compound; symmetry; case; measured; functional; remark; volume per atom [Å^3/atom]
Ta₅Ti₃; Im3̄m; -; -; EAM (force field); -; 18
Cs₃RbNa₂BiAs; P3m1; -; -; WC; -; 41
PbP; P3̄m1; -; -; r2SCAN+D3(BJ); -; 24
YSc₄GaN₆; P2/m; -; -; r2SCAN meta-GGA; -; 12
VSiSe; P4/nmm; -; -; DFT-LDA; -; 16
LuHBrI; P3m1; -; -; rev-vdW-DF2; -; 23
In₄O₃; I4/mmm; -; -; WC; -; 16
Rb2K2Cd2SnSi; Amm2; -; -; DFT (PBEsol); -; 36
Cu4Cd2SiGeS8; Amm2; -; -; SevenNet-l3i5 (machine-learned potential); -; 20
Y₃C₂; R3̄m; -; -; DFT (PBEsol); -; 21
monoclinic yttria; C2/m; under biaxial strain of +3% in the (010) plane; unstrained Y2O3 (Ia-3): volume = 14.81 Å³/atom (diffraction); PET-MAD-S 1.6+D3(BJ) (machine-learned potential); -; 14
Ti8Fe3Ag; P4/mmm; -; -; r2SCAN meta-GGA; -; 15
SrPb₅Te₆; C2/m; under biaxial strain of +1.5% in the (001) plane; -; DFT (PBEsol); -; 34
BaAuPdGe₂; I4̄m2; -; -; TM; doubtful: the cell isn't fully relaxed; 21
LiGaSnSe₄; Ama2; -; -; PET-OMAD-S (machine-learned potential); -; 25
MgMnSe₂; P4̄m2; -; -; PET-OMat-S (machine-learned potential); -; 26